Calculated properties

PBEsol run on triclinic RbNbI2Cl4 [P-1] finished: volume = 32.9 Å3/atom
MACE-MPA-0 (machine-learned potential) run on hexagonal Sc3Zr3MnSb2 [P-62m] finished: volume = 21.9 Å3/atom
HSE06 run on monoclinic Ba3IrO6 [C2/m] finished: volume = 16.7 Å3/atom
HSE06 run on BaCdOPo [P63mc] finished: volume = 29.7 Å3/atom
PBEsol run on monoclinic Sc2CrF8 [C2/m] finished: volume = 12.6 Å3/atom
PBEsol run on orthorhombic Cu3AsS4 [Fmm2] finished: volume = 17.8 Å3/atom; vs experimental value: Cu3AsS4 (Pmn21): volume = 18.46 Å³/atom (diffraction)
r2SCAN run on Nb5Se4 [I4/m] finished: volume = 18.9 Å3/atom
PBEsol run on monoclinic CsThS2F [P2_1/m] finished: volume = 30.7 Å3/atom
r2SCAN run on Ti3Pd3SiGe2 [P-62m] finished: volume = 15.2 Å3/atom
MACE-MPA-0+D3(BJ) (machine-learned potential) run on Hf4S7Se [Cm] finished: volume = 21.9 Å3/atom
vdW-DF-cx run on CsRbNbCl4Br2 [I-4m2] finished: volume = 28.8 Å3/atom
PBEsol run on monoclinic TiNiAl6 [C2] finished: volume = 14.7 Å3/atom
PBEsol run on YHfPt4Ga2 [P-6m2] finished: volume = 17.5 Å3/atom
SevenNet-l3i5+D3(BJ) (machine-learned potential) run on orthorhombic GeO2 [Pna2_1] finished: volume = 15.3 Å3/atom; vs experimental value: GeO2 (P42/mnm): volume = 9.26 Å³/atom (diffraction)
PET-OMat-S+D3(BJ) (machine-learned potential) run on orthorhombic NaBi3O4Br2 [Amm2] finished: volume = 19.3 Å3/atom
PET-OMat-S (machine-learned potential) run on antiperovskite La3InN [Pm-3m] finished: volume = 27.2 Å3/atom; vs experimental value: volume = 26.96 Å³/atom (diffraction)
PBEsol run on orthorhombic ordered Nb0.5Ta0.5W [Immm] finished: volume = 16.5 Å3/atom
MACE-MPA-0 (machine-learned potential) run on monoclinic Sc2Nb2Fe2SiGe3 [Cm] finished: volume = 16.0 Å3/atom
r2SCAN run on tetragonal In2GaTe3 [I4/mmm] finished: volume = 28.8 Å3/atom
PET-OMAD-S (machine-learned potential) run on cubic Nb3S [Pm-3n] finished: volume = 15.7 Å3/atom
MACE-MPA-0 (machine-learned potential) run on tetragonal Co3PtNi2Cu2Al8 [I4mm] finished: volume = 12.4 Å3/atom
r²SCAN+D3(BJ) run on monoclinic ZnPSeS2 [C2/m] finished: volume = 20.9 Å3/atom
r2SCAN run on trigonal Ni2AgIn2 [P3m1] finished: volume = 16.9 Å3/atom
PBEsol run on tetragonal NaTlCl4 [I4_1/a] finished: volume = 26.1 Å3/atom